First-principles data

1. Nb₃Co₃N in Fd3̄m: r2SCAN average volume per atom 12.9 A^3/atom
2. Y₂CoRh in P4/mmm: r2SCAN average volume per atom 19.8 A^3/atom
3. La₄IrSn in C2/c: r2SCAN average volume per atom 32.0 A^3/atom
4. KLaSe4 in P4/nbm: r2SCAN+rVV10 average volume per atom 28.4 A^3/atom
5. Hf₂TiNi₃PdAs₄ in Pm: r2SCAN average volume per atom 15.8 A^3/atom
6. PmRhH6 in R-3m: r2SCAN average volume per atom 8.7 A^3/atom
7. GdCuTeS in P2₁/c: r2SCAN average volume per atom 22.0 A^3/atom
8. BaNiPuS₄ in P1̄: r2SCAN average volume per atom 23.6 A^3/atom
9. YSc₅Ga₃ in P6₃/mcm: r2SCAN average volume per atom 21.2 A^3/atom
10. Sc₃Ru₃GeAs₂ in P6̄2m: r2SCAN average volume per atom 16.1 A^3/atom
11. CsBa₂ReO₆ in R3̄: r2SCAN average volume per atom 18.4 A^3/atom
12. MoNi₅Pt₆ in Cmmm: r2SCAN average volume per atom 13.4 A^3/atom
13. PbTiO3 in Imma: r2SCAN average volume per atom 12.2 A^3/atom; vs experimental value: PbTiO3 (P4mm): volume = 12.62 Å³/atom (298 K, diffraction)
14. La₁₁In₆Si₄ in I4/mmm: r2SCAN average volume per atom 30.0 A^3/atom
15. K₃Ac₃HfS₈ in R3̄m: r2SCAN+rVV10 average volume per atom 30.8 A^3/atom
16. Cs₂LiCaCl₅ in Cmc2₁: r2SCAN+rVV10 average volume per atom 31.1 A^3/atom